First-principles data

compound; space group; system; functional; remark; result; measured
FeIrBr6; C2; temperature: 300; r2SCAN+U+rVV10; without scattering by spins; "phonon thermal conductivity at 300 K in the direction of best heat conduction, from r2SCAN+U with van der Waals interactions 4.0 W/m-K; orientation-averaged κ_ph at 300 K with all elements monoisotopic (Boltzmann transport, r2SCAN with a Hubbard U correction) 2.89 W/m-K; κ_ph,a (300 K, r2SCAN+U BTE) 3.98 W/m-K; b-axis lattice thermal conductivity κ_l at T = 300 K from Boltzmann transport theory at the r²SCAN+U level 3.82 W/m-K; c-axis lattice thermal conductivity at 300 K from the Boltzmann transport equation with r2SCAN+U 1.15 W/m-K"; -
YB12; Fm-3m; -; DFT-r2SCAN; -; V/N 8 Å^3/atom; volume = 8.11 Å³/atom (diffraction)